Calculated properties

Task: estimate the optB88-vdW result for Ta2TiMoS8 (Pmm2) (+0.5% biaxial strain in the (010) plane).
Answer: calculated band gap Eg 0.0 eV

Q: What does DFT (PBE) give for AuAgCo2In2 (P-6m2) (remark: not the ground state)?
A: The enthalpy of formation is 0.3 eV per atom.

Q: What does r2SCAN meta-GGA give for ordered Si0.5Ge0.5 (P-6m2) (-1% biaxial strain in the (10-10) plane)?
A: The strain energy is 2.921 meV per atom and the average of the two in-plane principal stresses (tension taken as positive) is -2.132 GPa.

Q: What does DFT-LDA give for Co2P (Pnma) (remark: doubtful)?
A: The near-Fermi-level density of states (DOS, window half-width ≈ 0.4 eV) is 0.907 states/eV per atom.

Q: What does PBE+U give for Gd2GeMoO8 (I-4)?
A: The largest on-site spin moment is 6.840 Bohr magnetons.

Task: estimate the r2SCAN+rVV10 result for FeSe (P63/mmc) (remark: doubtful: it includes the strain energy of another functional's geometry).
Answer: relative energy E_rel (reference: P4/nmm structure) -66.01 meV per atom

Task: estimate the DFT (PBEsol) result for Sn3ZnO4 (Cm) (remark: doubtful).
Answer: directionally averaged hole effective mass (harmonic mean) 3.661 mₑ

Task: estimate the DFT (PBEsol) result for CuAu-ordered Ga0.5Al0.5N (P-4m2) (at 12 GPa).
Answer: density 5.011 g cm⁻³, average nearest-neighbour interatomic distance 1.874 Å and shortest interatomic distance involving Ga 1.912 Å

Task: estimate the DFT (PBEsol) result for FePdB (Ima2).
Answer: magnetization M 0.8 μB/atom

Q: What does DFT (PBE) give for ilmenite-type LiNbO3 (R-3) (remark: doubtful: it includes the strain energy of another functional's geometry)?
A: The relative energy E_rel (reference: C2/m structure) is -31.93 meV per atom.

Q: What does DFT (PBE) give for Li2Mn3VO8 (C2/m)?
A: The density is 4.207 g cm⁻³, the average nearest-neighbour interatomic distance is 1.927 Å, the unit cell dimension a is 9.981 Å, the unit-cell edge length b is 5.938 Å, the c-axis length is 5.812 Å and the β (conventional cell) is 125.0 °.

Q: What does MACE-MPA-0 (machine-learned potential) give for Fe3Ni3Si2 (Pmmm) (+2% biaxial strain in the (100) plane)?
A: The mean atomic volume is 11 Å³/atom.

Task: estimate the MACE-MPA-0+D3(BJ) (machine-learned potential) result for trigonal Cs3Sb2Br9 (P-3m1) (+1% uniaxial strain along [1-100]).
Answer: mean atomic volume 38 Å³/atom
As measured, unstrained Cs3Sb2Br9 (P-3m1) has a volume of 37.80 Å³/atom (diffraction).

Task: estimate the PW91 result for Al (Fm-3m).
Answer: near-Fermi-level density of states (DOS, window half-width ≈ 0.2 eV) 0.396 states/eV per atom, average band velocity magnitude at EF 15.12 10⁵ m/s, G_VRH 29.22 GPa, modulus of elasticity (Hill average) 77.60 GPa, C11 109.6 GPa and C12 57.95 GPa
In the lab, Al (Fm-3m) shows a shear modulus of 25 GPa (approximate), a Young's modulus of 70 GPa (bulk), a C11 of 108 GPa (fcc, single crystal, 298 K) and a C12 of 61 GPa (fcc, single crystal).

Task: estimate the PBE+U result for Rb2V6O13 (C2/m).
Answer: mean atomic volume 13 Å³/atom

Task: estimate the DFT (PBEsol) result for Heusler MnCo2Si (Fm-3m).
Answer: unit cell dimension a 5.560 Å, density 7.764 g cm⁻³, average nearest-neighbour interatomic distance 2.407 Å, d_min(Mn–first shell) 2.407 Å and largest Mn–ligand distance in the first coordination shell 2.407 Å
In the lab, it shows a = 5.66 Å (L2_1).

Task: estimate the DFT (PBEsol) result for InSb-I.
Answer: enthalpy of formation -0.1 eV per atom
Measurements on it find a formation enthalpy of -30.5 kJ/mol.

Q: What does CHGNet 0.3.0 (machine-learned potential) give for MgCdZn4O6 (R3)?
A: The C44 is 26.20 GPa, the polycrystalline Poisson's ratio ν (Hill average) is 0.386, the longitudinal wave velocity of the polycrystalline aggregate is 5.302 km/s, the transverse sound velocity vt of the polycrystalline aggregate is 2.289 km/s and the ΘD (elastic) is 326.8 K.

Q: What does GFN1-xTB (tight binding) give for MoWS2Se2 (P-6m2) (-0.75% biaxial strain in the (0001) plane)?
A: The electron effective mass m* is 0.82 mₑ.

Q: What does SCAN give for HfZrTiO6 (P3m1) (remark: doubtful: it includes the strain energy of another functional's geometry)?
A: The enthalpy of formation is -3.6 eV per atom.

Task: estimate the DFT (PBEsol) result for MnCo4Ni3 (P-4m2) (+1.6% biaxial strain in the (100) plane, other dimensions held).
Answer: magnetization M 1.4 μB/atom

Task: estimate the DFT (PBEsol) result for Li2La2SnSi2 (Cmc21).
Answer: calculated band gap Eg 0.0 eV

Q: What does HSE06 hybrid DFT give for AlTaO4 (Pnc2)?
A: The calculated minimum direct band gap is 5.514 eV.

Q: What does DFT (PBEsol) give for TiAl3O6 (R3) (+1.5% biaxial strain in the (0001) plane)?
A: The mean atomic volume is 9 Å³/atom.